Simulation summary

When CsPbIrH$_{6}$ (P3m1) is calculated with DFT-PBEsol, the static dielectric constant is 19. When Ba2CdAl2O6 (C2/m) is calculated with DFT-HSE06, the mean electron effective mass is 0.37 m_e. We ran PET-OMat-S (machine-learned potential) on BaPtZn (P63/mmc) (+2% uniaxial strain along [11-20]) and found that its lowest optical phonon at the zone centre (negative if imaginary) is 43.56 cm⁻¹. We ran DFT-PBEsol on Pb$_{5}$HgTe$_{6}$ (C2/m) and found that its volume is 32 Å³/atom. We ran PBEsol+D3(BJ) on BaSrZnSeO$_{6}$ (F$\bar{4}$3m) and found that its formation energy is -2.0 eV/atom. We ran DFT-PBEsol on TaNbRu4Ni2 (I4/mmm) (remark: without LO-TO splitting) and found that its highest zone-center phonon frequency is 255 cm-1. We ran MACE-MPA-0 (machine-learned potential) on L12 Fe$_{3}$Ga (Pm$\bar{3}$m) and found that its lowest optical phonon at the zone centre (negative if imaginary) is 158.7 cm⁻¹. We ran DFT-r2SCAN on Ba$_{2}$CN$_{2}$Cl$_{2}$ (C2/m) and found that its volume is 25 Å³/atom. We ran DFT-PBEsol on LuCuSi (P6$_{3}$mc) and found that its bulk modulus is 111 GPa. We ran DFT-r2SCAN on LaNi$_{2}$Mg (R$\bar{3}$m) and found that its density of states within about 0.2 eV of the Fermi level is 0.601 states/eV per atom, its mean Fermi velocity is 3.634 10⁵ m/s, its Drude plasma energy (mean over directions) is 3.836 eV, its Drude plasma energy (in the basal plane) is 4.270 eV, its resistivity times mean free path, ρλ (mean over directions) is 14.98 10⁻¹⁶ Ω m² and its resistivity times mean free path, ρλ (in the basal plane) is 12.64 10⁻¹⁶ Ω m². When DyAg3Ga2 (P6/mmm) is calculated with DFT-PBEsol, the net magnetic moment is 0.8 μB/atom. When ordered Hf$_{0.5}$Ti$_{0.5}$Al$_{3}$ (P4/mmm) is calculated with PBEsol+SOC, the density of states within about 0.2 eV of the Fermi level is 0.555 states/eV per atom. We ran DFT-r2SCAN on chalcopyrite ZnSiP2 (I-42d) (remark: without LO-TO splitting) and found that its highest zone-center phonon frequency is 487 cm-1. Experiment gives ZnSiP2 (I-42d) a highest zone-centre phonon of 494 cm⁻¹ (optical phonon spectroscopy). We ran AM05+SOC on 1T-VSe$_{2}$ (P$\bar{3}$m1) (+1% uniaxial deformation along [0001]) and found that its density of states within about 0.2 eV of the Fermi level is 0.621 states/eV per atom, its largest spin moment on one atom is 0.639 μB and its largest orbital moment on one atom, in size is 0.006 μB. When Al$_{2}$Ga$_{2}$SnSb$_{2}$Te (C2) is calculated with DFT-PBEsol (remark: doubtful), the mean electron effective mass is 0.15 m_e. We ran MACE-MPA-0 (machine-learned potential) on TiIrSi (P-62m) and found that its volume is 15 Å³/atom. We ran DFT-PBEsol on MgCd$_{2}$Te$_{3}$ (Cmc2$_{1}$) (-2.25% uniaxial deformation along [001]) and found that its volume is 34 Å³/atom. When HgTe (F-43m) is calculated with DFT-r2SCAN, the lattice constant a is 6.579 Å, the density is 7.655 g/cm³, the mean distance to the nearest neighbour is 2.849 Å, the shortest distance from Te to its first shell of neighbours is 2.849 Å and the longest distance from Te to its first shell of neighbours is 2.849 Å. When HgTe (F-43m) is measured, a = 6.453 Å (zincblende, 300 K) and the density is 8.079 g/cm³ (single crystal, 290 K). We ran DFT-PBEsol on ordered HgS$_{0.5}$Se$_{0.5}$ (I$\bar{4}$2d) (remark: doubtful) and found that its mean lattice thermal conductivity at 300 K is 1.038 W/(m K), its lattice thermal conductivity along the c axis at 300 K is 1.052 W/(m K) and its mean lattice thermal conductivity at 300 K with a single isotope of each element is 1.040 W/(m K). We ran r2SCAN+rVV10 on MgV$_{2}$Rh$_{3}$ (P4/mmm) and found that its formation energy is -0.4 eV/atom. We ran DFT-r2SCAN on ordered Ti$_{0.5}$Zr$_{0.5}$TaN$_{2}$ (Pmm2) and found that its phonon-limited resistivity at 300 K is 31 μΩ cm. When ordered Pb$_{2}$PI$_{0.5}$Br$_{0.5}$ (P2/m) is calculated with PET-MAD-S 1.6 (machine-learned potential) (remark: without LO-TO splitting), the highest zone-center phonon frequency is 223 cm-1. We ran GFN1-xTB (tight binding) on SnSiGe2 (Pmm2) (at 3 GPa) and found that its volume is 25 Å³/atom. We ran DFT-PBEsol on CuSn$_{4}$ (Ccce) (-1% uniaxial deformation along [010]) (remark: doubtful) and found that its energy relative to the unstrained cell is 0.788 meV/atom. When Mo2N (P-31m) is calculated with DFT-r2SCAN, the lowest optical phonon at the zone centre (negative if imaginary) is 136.6 cm⁻¹. We ran DFT-HSE06 on LaIn$_{2}$O$_{4}$I (P4/mmm) and found that its calculated band gap is 0.8 eV. When Sc$_{3}$As$_{2}$S (Immm) (-2% (100) biaxial strain) is calculated with vdW-DF-cx (remark: doubtful: the average over energy may be far from the value at the Fermi level itself, and can even change the other way), the density of states within about 0.2 eV of the Fermi level is 0.302 states/eV per atom. We ran DFT-PBEsol on Sc$_{2}$WB$_{6}$ (P6/mmm) and found that its volume is 9 Å³/atom. We ran DFT-HSE06 on In2Al2PAs3 (P-4m2) (+2% biaxial strain in the (110) plane) and found that its lattice constant a is 4.128 Å, its lattice constant c is 11.92 Å, its density is 4.412 g/cm³, its mean distance to the nearest neighbour is 2.518 Å, its shortest distance from P to its first shell of neighbours is 2.564 Å and its longest distance from P to its first shell of neighbours is 2.564 Å. When L11 PdAg is calculated with DFT-r2SCAN, the density of states within about 0.2 eV of the Fermi level is 0.448 states/eV per atom, the mean Fermi velocity is 6.805 10⁵ m/s, the Drude plasma energy (mean over directions) is 6.433 eV, the Drude plasma energy (in the basal plane) is 6.601 eV, the Drude plasma energy (along c) is 6.084 eV and the resistivity times mean free path, ρλ (mean over directions) is 9.499 10⁻¹⁶ Ω m². When L12 Au$_{3}$Ni is calculated with SOGGA, the calculated band gap is 0.0 eV. When tetragonal zircon BiVO4 (I41/amd) (+4.5% uniaxial strain along [001]) is calculated with revTPSS, the energy relative to the unstrained cell is 17.16 meV/atom and the uniaxial stress, positive in tension is 8.106 GPa.